First-principles data

Ni2Cl3Br [C2/m], +3% biaxial strain in the (001) plane, other dimensions held by rev-vdW-DF2 (remark: doubtful) → electron effective mass m* 1.27 mₑ
GaAlBi2 [P3m1], +2% biaxial strain in the (0001) plane by GGA-PBEsol → average volume per atom 32.8 Å3/atom
cubic barium tin oxide by r²SCAN → average volume per atom 14.1 Å3/atom [measured: volume = 13.87 Å³/atom (diffraction)]
MoSSe [P-6m2] by PBE+D3(BJ) → energy difference ΔE with respect to the P3m1 ordered configuration 2.563 meV per atom
ordered AgSn$_{0.5}$Si$_{0.5}$ [Pmn2$_{1}$] by rev-vdW-DF2 → E$_{form}$ 0.25 eV atom⁻¹
K$_{2}$PbCuI$_{6}$ [Fm$\bar{3}$m] by SevenNet-0 (machine-learned potential) → E$_{form}$ -0.89 eV atom⁻¹
Mg2ZnO3 [P-3m1], -1% uniaxial strain along [0001] by GGA-PBEsol → mean transverse strain ε$_{trans}$ 0.216 %
In3Ga5N4As4 [P3m1], +1.5% uniaxial strain along [1-100], other dimensions held by GGA-PBE → E$_{strain}$ 1.412 meV per atom, longitudinal stress in uniaxial tension (+) or compression (−) 1.613 GPa
VW2NbS8 [Pmm2], +1.6% biaxial strain in the (010) plane, other dimensions held by r²SCAN+D3(BJ)-ATM → magnetic moment per atom 0.15 μB per atom
L12 ScAl3 [Pm-3m] by LDA (remark: doubtful) → average v$_{F}$ 7.626 10⁵ m/s
TiCoNi$_{2}$Al$_{4}$ [Pm], lattice parameters set to TiCoNi$_{2}$Si$_{4}$ values by GGA-PBEsol → mean nearest-neighbour distance 2.316 angstrom, d$_{avg}$ (Al site to first-shell neighbours) 2.565 angstrom
Ga$_{4}$Al$_{2}$Sb$_{2}$PN$_{3}$ [Pm] by r²SCAN → near-Fermi-level density of states (DOS, window half-width ≈ 0.4 eV) 0.206 states/eV per atom
ordered SnSe$_{0.5}$Te$_{1.5}$ [P3m1] by rVV10 → mass per unit volume 6.157 g/cm³, mean nearest-neighbour distance 3.064 angstrom, unit-cell edge length a 4.192 angstrom, lattice constant c 24.79 angstrom, ⟨d$_{NN}$⟩ (Sn site, 6-fold coordination) 3.081 angstrom
monoclinic H$_{2}$CdO$_{2}$ by SevenNet-0+D3(BJ) (machine-learned potential) → bulk modulus B 60 GPa [measured: H2CdO2 (P-3m1): bulk modulus = 37.6 GPa (powder, 300 K, X-ray diffraction in a diamond anvil cell)]
HfNb$_{2}$VO$_{8}$ [Cmmm], under uniaxial strain of +1.6% in the [001] direction by r²SCAN → magnetic moment per atom 0.25 μB per atom
BaSrTi$_{2}$O$_{6}$ (BST50) [Pm], (100) plane strained biaxially by +2.4% by GGA-PBE → theoretical min. direct gap 2.322 eV [measured: BaSrTi2O6 (alloy, Pm-3m): smallest direct gap = 3.96 eV (film, optical transmittance)]
ordered W$_{0.25}$Mo$_{0.75}$O$_{3}$ [Pm] by optB88-vdW (remark: doubtful: it includes the strain energy of another functional's geometry) → E$_{form}$ -2.21 eV atom⁻¹
AlGaO$_{3}$ [R3c] by GGA-PBE → frequency of the lowest Γ-point optical mode (negative values denote imaginary frequencies) 180.9 1/cm
ordered PbS$_{0.5}$Se$_{0.5}$ [P$\bar{1}$], P$\bar{1}$ site ordering by GGA-PBE (remark: doubtful: it includes the strain energy of another functional's geometry) → energy difference ΔE with respect to the C2/m ordered configuration 1.572 meV per atom
MoP (molybdenum phosphide) [I4$_{1}$md] by GGA-PBEsol (remark: without LO-TO splitting) → highest-frequency Γ mode without LO–TO splitting 438 1/cm [measured: MoP (P-6m2): highest zone-centre phonon = 409 cm⁻¹ (single crystal, Raman at room temperature)]
cubic perovskite barium titanium oxide by r²SCAN (remark: doubtful) → hole effective mass (harmonic mean over directions) 1.121 mₑ
InCuS$_{2}$ [P3m1], lattice parameters set to ScCuS$_{2}$ values by HSEsol → theoretical min. direct gap 1.859 eV [measured: unstrained InCuS2 (I-42d): band gap = 1.56 eV (powder, optical transmission)]
BVCSn [P3m1] by PET-OMat-S (machine-learned potential) → frequency of the lowest Γ-point optical mode (negative values denote imaginary frequencies) 66.42 1/cm
LiBGeO4 [I-4], -2.4% biaxial strain in the (001) plane by GGA-PBEsol → electron effective mass m* 0.58 mₑ
MnO (manganese monoxide) [R$\bar{3}$m] by GGA-PBE → highest Γ-point phonon frequency of the simulation cell 425.1 1/cm, highest spin moment of any atom 4.043 μ_B [measured: ordered moment = 4.7 μB (NaCl type, rhombohedrally distorted, for Mn)]
Mn$_{2}$AsCl [P4mm], +1.5% [110]/[001] shear strain by rev-vdW-DF2 → theoretical energy band gap 0.00 eV
BaSr$_{2}$Co$_{3}$O$_{6}$ [C2] by LAK → near-Fermi-level density of states (DOS, window half-width ≈ 0.4 eV) 0.147 states/eV per atom, spin polarisation in the vicinity of the Fermi level -99.87 %, highest spin moment of any atom 2.581 μ_B
CoNiSi$_{4}$ [P4/mmm], under an applied pressure of 3 GPa by GGA-PBEsol (remark: without LO-TO splitting) → highest-frequency Γ mode without LO–TO splitting 444 1/cm
Ge2Bi2SeTe4 [Cm], +2% biaxial strain in the (001) plane by HSE06@PBE (remark: doubtful: the k-points may have missed a band edge, or a crossing of bands) → theoretical energy band gap 0.49 eV
FeAl (iron monoaluminide) [Pm$\bar{3}$m] by MACE-MPA-0 (machine-learned potential) (remark: without LO-TO splitting) → highest-frequency Γ mode without LO–TO splitting 294 1/cm
Ag2Mg2CO [R3m], +1.6% biaxial strain in the (0001) plane, other dimensions held by SevenNet-l3i5 (machine-learned potential) → E$_{strain}$ 3.581 meV per atom, average in-plane normal stress (+ tensile, − compressive) 2.152 GPa
Al$_{4}$P$_{2}$AsSb [Pmm2], under uniaxial strain of -1.5% in the [001] direction by SevenNet-0 (machine-learned potential) → frequency of the lowest Γ-point optical mode (negative values denote imaginary frequencies) 73.67 1/cm